Computed values

revPBE gives the orthorhombic Nb2WVO8(010) surface (Cmm2) (t_film = 3.4 Å) (remark: not the ground state; doubtful: it includes the strain energy of another functional's geometry) a surface energy of 0.90 J/m2. r²SCAN gives the tetragonal TiSb2(101) surface (I4/mcm) (t_film = 6.6 Å) a density of states within about 0.2 eV of the Fermi level of 0.554 states/eV per atom. GGA-PBEsol gives O substituting for N in hexagonal ordered Hf0.5Zr0.5N (P-6m2) (biaxial ε∥ = -1.2% on (0001), 12.5% O) a lattice constant a of 3.104 Å, a lattice constant c of 5.464 Å, a mean distance from the doped site to its 6 nearest neighbours of 2.286 Å and a change in volume per atom of 0.326 %. GGA-PBE predicts that the (11-20) surface of B4N2AsP (R3m) (4.5 Å film) has a work function of 5.27 eV. PBE0 predicts that P substituting for Si (site 7 of 8) in GeSi2 (P3m1) (12.5% P) (remark: doubtful: the step to a band edge, which was taken from another method's bands, may not hold here) has a theoretical gap between filled and empty levels of 0.000 eV. In experiments on YAsO4 (I41/amd), the bulk modulus is 142 GPa (zircon, powder, 300 K, high-pressure XRD). SevenNet-l3i5 (machine-learned potential) predicts that zircon-type YAsO4 (I41/amd) has a bulk modulus of 124 GPa. PBE+D3(BJ) predicts that Si substituting for Ga in orthorhombic ordered Ga0.5Al0.5N (Pmc2_1) (sublattice concentration 1/8) (remark: doubtful: it includes the strain energy of another functional's geometry) has a substitution energy of 0.73 eV. r²SCAN predicts that tetragonal ordered Mg0.5Zn0.5O (P4/mmm) has an energy of mixing from ZnO and MgO in the Fm-3m structure of -3.278 meV/atom. GGA-PBE predicts that cubic Mn (Fm-3m) has a density of states within about 0.2 eV of the Fermi level of 1.442 states/eV per atom and a mean Fermi velocity of 4.208 10⁵ m/s. revPBE gives tetragonal Pd2CoCuIn8 (P422) a volume of 21.2 Å³/atom. Experiment gives Pd (Fm-3m) a work function of 5.12 eV (given as chemical potential of solid metal). LDA+SOC predicts that the face-centered cubic Pd(001) surface (t_film = 5.8 Å) has a work function of 5.51 eV. GGA-PBE predicts that the orthorhombic FeNiB2(100) surface (Pmn2_1) (t_film = 9.2 Å) (remark: doubtful) has a work function of 5.08 eV. EAM (force field) gives orthorhombic AgAuCu2Al8 (C222) (remark: doubtful: it relaxed to a cell whose proportions differ from the given one's by over 8%) a highest zone-centre vibration of the computed cell of 304.2 cm⁻¹ and an energy of mixing from AuCuAl4 and AgCuAl4 in the Cmme structure of 2.238 meV/atom. GGA-PBE predicts that the orthorhombic TiGeSi(110) surface (F222) (t_film = 6.4 Å) has a surface energy of 1.51 J/m2. r2SCAN+D3(BJ) predicts that a nanosheet of tetragonal CdTeMoO6 (P-42_1m) (thickness 1 layer) has a cleavage energy of 0.56 J/m2. HSE06@PBE predicts that the tetragonal GeS2(110) surface (I-42d) (t_film = 7.9 Å) has an electron affinity of 4.35 eV. DFT-LDA gives a neutral missing Te atom (next to 1 Cd and 3 Zn) in trigonal MgCdZnTe3 (P3m1) (supercell size: 24 atoms) a theoretical widest gap near the Fermi level of 1.264 eV and a theoretical gap between filled and empty levels of 1.264 eV. GGA-PBEsol gives the cubic MoRu2Al(110) surface (Fm-3m) (t_film = 6.4 Å) a surface energy of 2.46 J/m2. GGA-PBEsol gives the NiAs-type LaI(11-20) surface (t_film = 6.0 Å) (remark: doubtful: it includes the strain energy of another functional's geometry) a surface energy of 0.75 J/m2. r2SCAN+D3(BJ) predicts that Hf2ZrTiS2Se6 (Cm) has a formation energy of -1.57 eV/atom. GGA-PBE gives the (10-10) surface of TiVC2 (R-3m) (3.5 Å film) a density of states within about 0.2 eV of the Fermi level of 0.426 states/eV per atom. r²SCAN gives a neutral missing Be atom (site 2 of 4) in monoclinic CdBe4S3Se2 (Cm) (supercell size: 30 atoms) a mean outward shift of the defect site's first shell of neighbours of 0.069 Å and a largest shift of a host atom of 0.083 Å. WC predicts that B2 RhAl has a density of states within about 0.2 eV of the Fermi level of 0.295 states/eV per atom and a mean Fermi velocity of 5.398 10⁵ m/s. r²SCAN gives hexagonal ScCu2N2Cl (P-6m2) a theoretical band gap of 0.00 eV. When CoSi2 (Fm-3m) is measured, the work function is 4.62 eV (polycrystal). DFT-LDA predicts that the (110) surface of fluorite-type CoSi2 (Fm-3m) (3.8 Å film) has a work function of 4.97 eV. HSE predicts that the (11-20) surface of wurtzite BeTe (P63mc) (12.0 Å film) has an electron affinity of 2.80 eV. PBE+D3(BJ) predicts that a nanosheet of hexagonal ordered AlSe0.5S0.5 (P6_3mc) (2L) (remark: doubtful) has an ionization energy of 5.83 eV. r²SCAN gives tetragonal ordered AgAl0.5Ga0.5Se2 (I-4) a formation energy of -0.64 eV/atom. GGA-PBE predicts that neutral Cu at an interstitial site in rhombohedral Al4C3 (R-3m) (supercell size: 28 atoms) (remark: doubtful) has a net spin moment of the cell of 0.097 μB and a largest spin moment on one atom of 0.002 μB. PBE+D3 gives monoclinic GaAl2N3 (Cm) (remark: doubtful: it includes the strain energy of another functional's geometry) a formation energy of -1.17 eV/atom. As measured, WS2 (R3m) has an ionisation energy of 5.74 eV (film, 1 layer). rev-vdW-DF2 predicts that a nanosheet of rhombohedral WS2 (3L) (remark: doubtful) has an ionization energy of 5.34 eV. DFT-LDA predicts that the orthorhombic Fe3CoB2(110) surface (Fmm2) (t_film = 7.2 Å) has a net magnetic moment of 1.12 μB/atom.